YMgH5 in P4/mmm
functional: r2SCAN meta-GGA
volume: 8.7 Å³/atom

KTiO2 in R-3m, non-spin-polarized
functional: DFT (PBE)
volume: 12.6 Å³/atom

CoZnGe in P4/nmm
functional: r2SCAN meta-GGA
volume: 13.7 Å³/atom

Ac3SbSe3 in Cc
functional: r²SCAN+rVV10
volume: 31.1 Å³/atom

ThIr3B2 in P6/mmm
functional: r2SCAN meta-GGA
volume: 13.9 Å³/atom
experiment: volume = 13.84 Å³/atom (diffraction)

Sc2Os in I4/mmm
functional: DFT (PBE)
volume: 20.3 Å³/atom

Lu3Pd4 in R-3
functional: r2SCAN meta-GGA
volume: 19.3 Å³/atom

NiPdF4 in Cmmm
functional: r2SCAN meta-GGA
volume: 12.5 Å³/atom

PbSeO3 in P21/m
functional: r2SCAN meta-GGA
volume: 16.0 Å³/atom
experiment: volume = 15.93 Å³/atom (diffraction)

Hf2N2Te in P-3m1
functional: r²SCAN+rVV10
volume: 16.2 Å³/atom

Ru4B5 in P6_3/mmc
functional: r2SCAN meta-GGA
volume: 9.7 Å³/atom

SrBe2Si2O7 in Pmn2_1
functional: DFT (PBEsol)
volume: 10.6 Å³/atom

Ni2Sb2Te in P6_3mc
functional: r2SCAN meta-GGA
volume: 20.5 Å³/atom

magnesium pyrophosphate in P2_1/c
functional: r2SCAN meta-GGA
volume: 10.6 Å³/atom
experiment: Mg2P2O7 (C2/m): volume = 10.69 Å³/atom (diffraction)

PdWS2 in P6_3mc
functional: r²SCAN+rVV10
volume: 15.8 Å³/atom

Ni3TiS5 in P3m1
functional: DFT (PBE)
volume: 17.6 Å³/atom

Y3Cu4Si4 in Immm
functional: r2SCAN meta-GGA
volume: 16.7 Å³/atom

Ti4WCuC4 in P-6m2
functional: r2SCAN meta-GGA
volume: 11.2 Å³/atom

ordered Mg0.75Hg0.25Te in P-43m
functional: r²SCAN+rVV10
volume: 32.9 Å³/atom

Tm3Cu4Ga4 in Immm
functional: r2SCAN meta-GGA
volume: 17.2 Å³/atom

NbRhSn in P6_3/mmc, non-spin-polarized
functional: r2SCAN meta-GGA
volume: 17.2 Å³/atom
experiment: NbRhSn (F-43m): volume = 19.21 Å³/atom (diffraction)

BaOs2Si2 in I4/mmm
functional: r2SCAN meta-GGA
volume: 20.5 Å³/atom

YCu2HgP2 in P-3m1
functional: r2SCAN meta-GGA
volume: 18.4 Å³/atom

half-Heusler MnIrSn
functional: r2SCAN meta-GGA
volume: 19.2 Å³/atom
experiment: volume = 19.69 Å³/atom (diffraction)

BaLa4Y5 in P-3m1
functional: DFT (PBE)
volume: 36.0 Å³/atom

RhBe in Pm-3m
functional: DFT (PBE)
volume: 10.7 Å³/atom

TlBi(AsO4)2 in I-4
functional: r²SCAN+rVV10
volume: 12.1 Å³/atom

CaLa2Ir3Sn3 in Amm2
functional: DFT (PBE)
volume: 22.9 Å³/atom

ordered NbGe0.5Si0.5Sb in P-4m2
functional: r²SCAN+rVV10
volume: 18.5 Å³/atom

PuNi5 in P6/mmm
functional: r2SCAN meta-GGA
volume: 13.3 Å³/atom
experiment: volume = 13.62 Å³/atom (diffraction)

AcRh3B in Pm-3m
functional: r2SCAN meta-GGA
volume: 16.1 Å³/atom

Tb2MgNi2 in P4/mbm
functional: r2SCAN meta-GGA
volume: 20.0 Å³/atom